First-principles data

Calculations on Ti3S5O (P31m, No. 157) with r2SCAN+rVV10 (remark: doubtful: it includes the strain energy of another functional's geometry) yield a formation enthalpy of -1.84 eV per atom.

Calculations on molybdenum (+0.8% biaxial strain in the (111) plane) with PBEsol yield a basal-plane resistivity due to electron-phonon scattering at 300 K of 5.460 μΩ·cm, a phonon-limited electrical resistivity ρ_c at 300 K of 5.432 μΩ·cm, a λ of 0.432 and an electron MFP at 300 K of 12.50 nm. Experimentally, unstrained Mo (Im-3m) has a resistivity of 5.2 μΩ cm (293 K) and a resistivity of 5.03 μΩ cm (near 273 K (temperature printed as 237 K)). Experimentally, unstrained Mo (bcc, Im-3m) has an electron–phonon coupling constant of 0.41 (by McMillan's formula, from McMillan equation with mu* = 0.13).

Calculations on KGaGeSe4 (I-4) with HSE06 (remark: doubtful) yield a hole effective mass m_h* harmonically averaged over directions of 1.063 m_e.

Calculations on CaHgCl2 (R-3m, No. 166) with r2SCAN (remark: without LO-TO splitting) yield an ω_max(Γ) of 267 cm^-1.

With MS-PBEl, we obtain for TaPd (P4/nmm) a density of states within about 0.2 eV of the Fermi energy of 0.511 states/eV per atom and an average Fermi velocity of 5.055 10⁵ m/s.

Calculations on SnSiC (P-3m1, No. 164) (-3% uniaxial strain along [1-100]) with r2SCAN yield a min. optical phonon freq. at Γ (imag. as negative) of 78.82 cm^-1.

With HSE06+D3, we obtain for CaClI (C2/m, No. 12) (-3% uniaxial strain along [001]) a theoretical minimum direct energy gap of 5.395 eV, a strain-induced change in total energy of 3.636 meV atom⁻¹ and a tension-positive uniaxial stress of -0.927 GPa.

Calculations on MnHfBr6 (R-3, No. 148) with PBEsol yield a theoretical energy band gap of 1.67 eV.

Calculations on W2ZnO4 (Fd-3m, No. 227) (-2.25% biaxial strain in the (111) plane) with HISS yield a density of states within about 0.4 eV of the Fermi energy of 0.298 states/eV per atom, a strain-induced change in total energy of 4.318 meV atom⁻¹ and an average in-plane stress (tensile positive) of -2.655 GPa.

Calculations on Na2CdSiSe2Te2 (C2, No. 5) with SevenNet-0+D3(BJ) (machine-learned potential) yield a formation enthalpy of -0.62 eV per atom.

Calculations on Cd2ZnSSe2 (P3m1, No. 156) with PET-MAD-S 1.6 (machine-learned potential) yield a min. optical phonon freq. at Γ (imag. as negative) of 24.08 cm^-1.

With LDA, we obtain for Ba2ScNaO4 (P4/mmm, No. 123) a formation enthalpy of -2.87 eV per atom.

Calculations on lead metaniobate (C2/m, No. 12) with PBEsol yield a mean atomic volume of 14.7 Å³ per atom. When PbNb2O6 (R3m) is measured, the volume is 13.62 Å³/atom (diffraction).

Calculations on TaFeIr2 (I-4m2, No. 119) with HSE06 (remark: not the ground state) yield a theoretical energy band gap of 0.00 eV.

Calculations on LaCoP (I41md, No. 109) (-0.8% biaxial strain in the (001) plane) with PBEsol yield a min. optical phonon freq. at Γ (imag. as negative) of 84.60 cm^-1.

With LDA (VWN), we obtain for potassium hexaiodotellurate (Fm-3m, No. 225) an electron effective mass m* of 0.25 m_e.

Calculations on B3N2P (P3m1) with r2SCAN (remark: without LO-TO splitting) yield an ω_max(Γ) of 1079 cm^-1.

With PBEsol, we obtain for InGa5P3As3 (P3m1, No. 156) (remark: doubtful: the gap is so narrow that the bands may be inverted) an electron effective mass m* of 0.09 m_e.

Calculations on MoRh2Zn (Pmmm, No. 47) with r2SCAN yield a formation enthalpy of -0.26 eV per atom.

Calculations on ScTa2Ga4 (I4/mmm, No. 139) with r2SCAN yield a basal-plane resistivity due to electron-phonon scattering at 300 K of 33.38 μΩ·cm, a phonon-limited electrical resistivity ρ_c at 300 K of 24.83 μΩ·cm, a λ of 0.347 and an electron MFP at 300 K of 6.809 nm.

Calculations on CaNi4O8 (R-3m) with rev-vdW-DF2 (remark: doubtful: it includes the strain energy of another functional's geometry) yield a formation enthalpy of -1.30 eV per atom.

Calculations on gurimite (barium orthovanadate) with OFR2 yield a mean atomic volume of 15.5 Å³ per atom. As measured, it has a volume of 15.88 Å³/atom (diffraction).

Calculations on ZnCd5Se2Te4 (P3m1, No. 156) with r2SCAN (remark: doubtful) yield a c-axis phonon thermal conductivity κ_ph at T = 300 K of 3.116 W/m-K.

Calculations on magnesium hydride (Pnma, No. 62) with LDA yield a theoretical energy band gap of 1.64 eV.

Calculations on PbGe (Imm2, No. 44) with HSE06 yield a mean atomic volume of 31.6 Å³ per atom.

Calculations on CaPdF6 (Fm-3m) (on the lattice of SrPdF6) with PBEsol yield a theoretical energy band gap of 1.84 eV.

With r2SCAN+D3(BJ), we obtain for ordered LiCaAs0.5P0.5 (P-4m2, No. 115) an average high-frequency dielectric constant of 5.758, a long-wavelength index of refraction (isotropic average) of 2.400 and a linear birefringence (e-ray index minus o-ray index) of 0.002.

With r2SCAN+rVV10, we obtain for VSn2Se4Te2 (C2/m) (on the lattice of VPt2Se4Te2) a magnetic moment per atom of 0.21 μB/atom.

With r2SCAN+rVV10+SOC, we obtain for Ga4NP2As (Pmm2, No. 25) a theoretical energy band gap of 0.55 eV.

With SevenNet-0 (machine-learned potential), we obtain for BaNiCu2 (R-3m, No. 166) a formation enthalpy of -0.03 eV per atom.

With r2SCAN, we obtain for TiCo7 (Fm-3m, No. 225) (remark: doubtful) a formation enthalpy of -0.08 eV per atom.

With PET-OMat-S (machine-learned potential), we obtain for In2AlBSb4 (Amm2) a min. optical phonon freq. at Γ (imag. as negative) of 29.58 cm^-1.